DFT results

When tetragonal TiScP (P4/nmm) is calculated with MACE-MPA-0 (machine-learned potential), the volume is 16.4 Å³/atom.
When orthorhombic AgHS (Aem2) is calculated with rVV10, the volume is 18.8 Å³/atom.
We ran MACE-MPA-0 (machine-learned potential) on Y2PdAg (Fm-3m) and found that its volume is 23.0 Å³/atom.
When hexagonal PtZr6Sb2 (P-62m) ((11-20) biaxial strain, ε = +3.6%) is calculated with r2SCAN+SOC, the volume is 22.9 Å³/atom.
When LaYBi2 (R-3m) is calculated with r2SCAN, the volume is 34.2 Å³/atom.
We ran optB88-vdW on orthorhombic InCs2P (Amm2) and found that its volume is 40.9 Å³/atom.
When tetragonal Au3RhV4 (I4/mmm) is calculated with r2SCAN, the volume is 14.6 Å³/atom.
Experiment gives unstrained Al (Fm-3m) a volume of 16.60 Å³/atom (diffraction). We ran r2SCAN on hexagonal close-packed Al (uniaxial strain ε = +1.6% along [0001]) and found that its volume is 16.1 Å³/atom.
When monoclinic Bi3In6Te2Se (C2/m) is calculated with GAM, the volume is 34.3 Å³/atom.
Measurements on Pt2La (Fd-3m) find a volume of 19.58 Å³/atom (diffraction). We ran r2SCAN on C15 Pt2La (Fd-3m) and found that its volume is 19.9 Å³/atom.
We ran r2SCAN+D3(BJ) on BeSe (P42/mnm) and found that its volume is 17.7 Å³/atom.
When monoclinic Ag2PdY3 (C2/m) is calculated with r2SCAN+rVV10, the volume is 22.6 Å³/atom.
When tetragonal RuNiSrGe2 (I-4m2) ((001) biaxial strain, ε = -1.5%) is calculated with rMS-RPBEl, the volume is 18.4 Å³/atom.
We ran r2SCAN+D3(BJ) on tetragonal Zn2SeTe (P-4m2) and found that its volume is 25.2 Å³/atom.
We ran LDA on cubic InCo2Mn (Fm-3m) and found that its volume is 12.3 Å³/atom.
When orthorhombic SnHgAg2S2Se2 (Fmm2) ((001) biaxial strain, ε = -1.2%) is calculated with LDA, the volume is 24.7 Å³/atom.
When unstrained ZnCN2 (I-42d) is measured, the volume is 13.16 Å³/atom (293 K, diffraction). We ran vdW-DF-cx on rhombohedral ZnCN2 (R-3m) ((11-20) biaxial strain, ε = -1.6%) and found that its volume is 10.5 Å³/atom.
We ran LDA on tetragonal Zn6S3Se2Te (P-4m2) and found that its volume is 21.0 Å³/atom.
When cubic YLaIn4 (F-43m) is calculated with r2SCAN, the volume is 26.3 Å³/atom.
In experiments on unstrained Rh3V (Pm-3m), the volume is 13.55 Å³/atom (diffraction). We ran r2SCAN on L12 Rh3V (uniaxial strain ε = +0.75% along [111]) and found that its volume is 13.5 Å³/atom.
We ran r2SCAN on triclinic SnHgAg2S2TeSe (P1) and found that its volume is 27.5 Å³/atom.
When tetragonal LuLaCa2 (P4mm) is calculated with r2SCAN, the volume is 38.0 Å³/atom.
When orthorhombic AuHS (Aem2) is calculated with rVV10, the volume is 18.6 Å³/atom.
We ran r2SCAN+D3(BJ) on monoclinic Mo3SSe4Te (Cm) ((100) biaxial strain, ε = -3.6%) and found that its volume is 20.1 Å³/atom.